crystal & symmetry & case & method & result & measured \\
\hline
rhombohedral GaAl6P4As3 & R3m, No. 160 & +2% biaxial strain in the (11-20) plane & PBEsol & lattice parameter along the a axis 3.974 angstrom; unit-cell edge length c 68.69 angstrom; crystallographic density D_x 3.127 g cm⁻³; mean nearest-neighbour distance 2.411 angstrom; smallest first-neighbour distance of aluminum 2.399 angstrom; longest Al–X distance (X = first-shell neighbor) 2.491 angstrom & - \\
orthorhombic NbMo4Si & Amm2, No. 38 & -1% uniaxial strain along [001] & r2SCAN & lattice parameter along the a axis 3.250 angstrom; unit cell dimension b 4.348 angstrom; unit-cell edge length c 13.05 angstrom; crystallographic density D_x 9.095 g cm⁻³; mean nearest-neighbour distance 2.674 angstrom; smallest first-neighbour distance of silicon 2.686 angstrom & - \\
trigonal InGaSSe & P3m1, No. 156 & +0.75% biaxial strain in the (0001) plane & r2SCAN+D3(BJ) & lattice parameter along the a axis 3.828 angstrom; unit-cell edge length c 8.057 angstrom; crystallographic density D_x 4.801 g cm⁻³; mean nearest-neighbour distance 2.505 angstrom; smallest first-neighbour distance of selenium 2.600 angstrom; longest Se–X distance (X = first-shell neighbor) 2.600 angstrom & - \\
trigonal Cu2ZrAs2 & P-3m1, No. 164 & - & r2SCAN & lattice parameter along the a axis 3.946 angstrom; unit-cell edge length c 6.350 angstrom; crystallographic density D_x 7.140 g cm⁻³; mean nearest-neighbour distance 2.465 angstrom & - \\
orthorhombic Si2GeSn & Fmm2, No. 42 & - & r2SCAN & lattice parameter along the a axis 4.050 angstrom; unit cell dimension b 9.707 angstrom; unit-cell edge length c 10.33 angstrom; crystallographic density D_x 4.047 g cm⁻³; mean nearest-neighbour distance 2.448 angstrom; smallest first-neighbour distance of germanium 2.425 angstrom & - \\
BaCu2GeSe4 & I222 & -0.75% biaxial strain in the (001) plane & r2SCAN & lattice parameter along the a axis 6.479 angstrom; unit cell dimension b 7.609 angstrom; unit-cell edge length c 8.416 angstrom; crystallographic density D_x 5.227 g cm⁻³; mean nearest-neighbour distance 2.444 angstrom; smallest first-neighbour distance of germanium 2.376 angstrom & unstrained BaCu2GeSe4 (trigonal, P31): density 5.451 g/cm³ (from X-ray cell) \\
tetragonal Ti2Pt2Ni2InAl & P-4m2, No. 115 & at 6 GPa & r2SCAN & lattice parameter along the a axis 4.193 angstrom; unit-cell edge length c 6.466 angstrom; crystallographic density D_x 10.88 g cm⁻³; mean nearest-neighbour distance 2.600 angstrom; smallest first-neighbour distance of platinum 2.568 angstrom; longest Pt–X distance (X = first-shell neighbor) 2.965 angstrom & - \\
cubic LiScIrSb & F-43m, No. 216 & - & r2SCAN & lattice parameter along the a axis 6.421 angstrom; crystallographic density D_x 9.180 g cm⁻³; mean nearest-neighbour distance 2.780 angstrom & - \\
tetragonal Nb5Mo3 & P4/mmm, No. 123 & at 3 GPa & r2SCAN & lattice parameter along the a axis 3.218 angstrom; unit-cell edge length c 12.95 angstrom; crystallographic density D_x 9.321 g cm⁻³; mean nearest-neighbour distance 2.761 angstrom; smallest first-neighbour distance of molybdenum 2.751 angstrom; longest Mo–X distance (X = first-shell neighbor) 2.790 angstrom & - \\
trigonal GeSi3 & P-3m1, No. 164 & - & r2SCAN & lattice parameter along the a axis 3.868 angstrom; unit-cell edge length c 12.79 angstrom; crystallographic density D_x 3.144 g cm⁻³; mean nearest-neighbour distance 2.370 angstrom & - \\
tetragonal LuOs2Si2 & I4/mmm, No. 139 & - & PBEsol & lattice parameter along the a axis 4.112 angstrom; unit-cell edge length c 9.529 angstrom; crystallographic density D_x 12.61 g cm⁻³; mean nearest-neighbour distance 2.528 angstrom; mean interatomic distance between lutetium and its 16 nearest neighbouring atoms 3.145 angstrom & a = 4.12, c = 9.573 Å \\
monoclinic Sn3SeS2 & C2/m, No. 12 & - & r2SCAN & lattice parameter along the a axis 7.202 angstrom; unit cell dimension b 12.46 angstrom; unit-cell edge length c 4.152 angstrom; crystallographic density D_x 5.444 g cm⁻³; mean nearest-neighbour distance 2.908 angstrom; mean interatomic distance between sulfur and its 6 nearest neighbouring atoms 2.921 angstrom & - \\
rhombohedral Ca4As2BrI & R-3m, No. 166 & - & r2SCAN & lattice parameter along the a axis 4.348 angstrom; unit-cell edge length c 43.49 angstrom; crystallographic density D_x 3.617 g cm⁻³; mean nearest-neighbour distance 3.005 angstrom; smallest first-neighbour distance of iodine 3.401 angstrom; longest I–X distance (X = first-shell neighbor) 3.401 angstrom & - \\
Ba3Sr5Sn16 & Pm & - & PBEsol & lattice parameter along the a axis 9.190 angstrom; unit cell dimension b 7.092 angstrom; unit-cell edge length c 11.62 angstrom; crystallographic density D_x 6.028 g cm⁻³; mean nearest-neighbour distance 3.107 angstrom; β (conventional cell) 90.70 ° & - \\
Sc2N & R-3m & - & r2SCAN & lattice parameter along the a axis 3.220 angstrom; unit-cell edge length c 16.00 angstrom; crystallographic density D_x 3.604 g cm⁻³; mean nearest-neighbour distance 2.223 angstrom & - \\
hexagonal Ti2TaAlC2 & P6_3mc, No. 186 & - & r2SCAN & lattice parameter along the a axis 3.084 angstrom; unit-cell edge length c 18.64 angstrom; crystallographic density D_x 7.085 g cm⁻³; mean nearest-neighbour distance 2.248 angstrom & - \\